Computed values

| crystal | space group | system | functional | result | measured |
|---|---|---|---|---|---|
| HfTi$_{3}$Si$_{4}$ | Pm | Pm order with 40% unlike pairs | r²SCAN | electronic density of states near the Fermi level (within about 0.4 eV) 0.352 states/eV per atom; ΔE vs. P21/m order -0.060 meV per atom | - |
| high quartz (SiO$_{2}$) | - | +2.4% biaxial strain in the (0001) plane | PBEsol | cell volume per atom 14 Å^3/atom | unstrained SiO2 (P6222): volume 13.23 Å³/atom (diffraction) |